DFT results

WIr2Co (space group Ama2); DFT-r2SCAN; theoretical energy band gap 0.00 eV
Sc3CoAg2 (space group Cmmm), (010) surface, 13.7 Å film; HSE12s; theoretical energy band gap 0.00 eV
RuSb (space group Pnma), (010) surface, 3.8 Å film; PBEsol+DMFT; theoretical energy band gap 0.00 eV [measured: bulk RuSb (Pnma): band gap 0 eV (a metal, no gap)]
BNaO4Ti (space group I-4, #82), (100) surface plane, 4.9 Å film; HISS; theoretical energy band gap 6.52 eV
Nb8Pd, (001)-oriented film, about 14 Å thick ({110} on the underlying cubic axes), with Ta for the outermost Nb; HISS+SOC; theoretical energy band gap 0.00 eV
GaIn2PSb2 (space group I-4m2, #119), (100) surface plane, 8.7 Å film; HISS; theoretical energy band gap 1.36 eV
YSeO3F (space group P21/c); DFT-HSE06; theoretical energy band gap 5.90 eV
HfMgO6Y2 (space group P2_1/c, #14), (010) surface plane, 5.7 Å film; HISS; theoretical energy band gap 5.13 eV
Cl2O4Sr (space group Ccce, #68), free-standing 2D crystal, 1 layer; r2SCAN+D3(BJ); theoretical energy band gap 3.39 eV
AlBi2O6Sc (space group P2_1/c, #14), (010) surface plane, 8.4 Å film; DFT-PBEsol; theoretical energy band gap 2.19 eV
Pd5Rh (space group P4/mmm, #123); OFR2; theoretical energy band gap 0.00 eV
Hg2MgSeTe2 (space group Cm, #8); LAK; theoretical energy band gap 0.53 eV